Computed values

monoclinic SrV3O8 (C2/m, monoclinic), (110) surface plane, t_film = 14.0 Å; r²SCAN; largest local magnetic moment (spin contribution) 0.804 μB
tetragonal Tl2MnCl2Br4 (I4/mmm, tetragonal), (101) surface plane, t_film = 17.1 Å; PBEsol; largest local magnetic moment (spin contribution) 2.791 μB
ferrous pseudobrookite (FeTi2O5), (001) surface plane, t_film = 10.0 Å; r2SCAN+rVV10; largest local magnetic moment (spin contribution) 3.476 μB
Na4NiTeO6 (P-1); MVS; largest local magnetic moment (spin contribution) 1.663 μB
cubic Fe3Ge (Fm-3m, cubic); HSE06; largest local magnetic moment (spin contribution) 2.933 μB [measured: Fe3Ge (Pm-3m): ordered moment = 2.2 μB (for Fe, magnetization and Mossbauer spectroscopy)]
A-type La2O3, substitutional Ti on the La site, on 1 of 18 sublattice sites; PBEsol+U (remark: doubtful: the run may have ended in a false, metastable or unconverged electronic or spin state); largest local magnetic moment (spin contribution) 0.715 μB
monoclinic Mg2MnCl6 (C2/m, monoclinic); r2SCAN+rVV10; largest local magnetic moment (spin contribution) 4.560 μB
tetragonal Cu2MnSiSe4 (I-42m, tetragonal); r2SCAN+rVV10; largest local magnetic moment (spin contribution) 4.404 μB
monoclinic YFeF6 (C2/m, monoclinic), (100) surface plane, t_film = 10.5 Å; LDA; largest local magnetic moment (spin contribution) 4.281 μB
B1 CrN; PBEsol (remark: not the ground state; doubtful: the k-mesh, or the interpolation on it, may be too coarse); largest local magnetic moment (spin contribution) 1.781 μB [measured: ordered moment = 2.4 μB (for Cr, in the orthorhombic phase below the Néel point, by neutron diffraction)]
GdS2 (P21/c), (001) surface, 15.5 Å film; HSE06; largest local magnetic moment (spin contribution) 7.014 μB
rhombohedral MgNi3F8 (R-3m, rhombohedral), two-dimensional crystal, 1-layer; HSE06; largest local magnetic moment (spin contribution) 1.725 μB
rhombohedral MnB2GeO6 (R-3, rhombohedral); MS-PBEl; largest local magnetic moment (spin contribution) 4.597 μB
rhombohedral BaOsF6 (R-3, rhombohedral), (11-20) surface plane, t_film = 11.2 Å; r2SCAN+D3(BJ)-ATM; largest local magnetic moment (spin contribution) 1.187 μB
trigonal Nb2W2S5Te3 (P3m1, trigonal), substitutional vanadium on the Nb site (site 2 of 2), on 1 of 6 sublattice sites; HISS; largest local magnetic moment (spin contribution) 1.936 μB
monoclinic Ag3MnF7 (Cm, monoclinic); r²SCAN; largest local magnetic moment (spin contribution) 2.815 μB
monoclinic Co2NiCu3Al6 (Cm, monoclinic); AM05 (remark: doubtful); largest local magnetic moment (spin contribution) 0.010 μB
AgCuF3 (Pnma); PBEsol (remark: doubtful); largest local magnetic moment (spin contribution) 0.734 μB
tetragonal CuC4N6 (P42/mnm, tetragonal); AK13; largest local magnetic moment (spin contribution) 0.716 μB; median optical excitation energy 6.451 eV [measured: CuC4N6 (Pnnm): ordered moment = 1.05 μB (powder, for Cu)]
CaGeO3 wollastonite (P-1), Cd substituting for Ge (site 2 of 3), 1 in 6; PBEsol (remark: doubtful: two programs disagree under PBEsol); largest local magnetic moment (spin contribution) 0.555 μB
rhombohedral V6WO12 (R-3, rhombohedral); HSE06; largest local magnetic moment (spin contribution) 1.646 μB
monoclinic NdH2O2Cl (P21/m, monoclinic); TASK; largest local magnetic moment (spin contribution) 2.875 μB
orthorhombic Mg3MnN3 (Cmcm, orthorhombic); LDA; largest local magnetic moment (spin contribution) 1.638 μB
triclinic FeAsO4 (P-1, triclinic); PBEsol; largest local magnetic moment (spin contribution) 3.727 μB [measured: FeAsO4 (P21/c): ordered moment = 4.01 μB (for Fe, 4.2 K, time-of-flight neutron powder diffraction)]
monoclinic Cs4CrSe2S2 (C2, monoclinic); HSE06; largest local magnetic moment (spin contribution) 2.332 μB; mixing energy relative to Cs4CrSe4 and Cs4CrS4 in the I-42m structure 0.013 meV per atom
HfGeO4 (I41/a), Ru substituting for Hf, 12.5% Ru; DSH (remark: doubtful: differences from other cells or methods may come from unequal k-meshes, smearings or other settings); largest local magnetic moment (spin contribution) 1.478 μB
tetragonal ScZrRuCo (P4mm, tetragonal), (110) surface plane, t_film = 6.7 Å; PBEsol (remark: doubtful); largest local magnetic moment (spin contribution) 0.000 μB
Gd2O3, (11-20)-oriented film, slab thickness of about 7 Å; PBEsol+SOC; largest local magnetic moment (spin contribution) 6.734 μB; magnitude of the largest atomic orbital magnetic moment 0.023 μB
arsenopyrite-type FeAsSe, (110) surface plane, t_film = 11.8 Å; EV93 (remark: doubtful); largest local magnetic moment (spin contribution) 2.561 μB
tetragonal Ta2TiO6 (P42/mnm, tetragonal), (001) surface plane, t_film = 8.9 Å; r2SCAN+rVV10; largest local magnetic moment (spin contribution) 0.000 μB
TiMn2S6, two-dimensional crystal; r²SCAN; largest local magnetic moment (spin contribution) 3.082 μB
orthorhombic Ti3VO8 (Immm, orthorhombic), (010) surface plane, t_film = 9.7 Å; HSE06; largest local magnetic moment (spin contribution) 0.854 μB